How well do first-principles methods describe RbCuTeS3 (P21/c)?

Band gap. Calculations give 1.17 eV with r2SCAN+rVV10. In the lab it is 1.95 eV.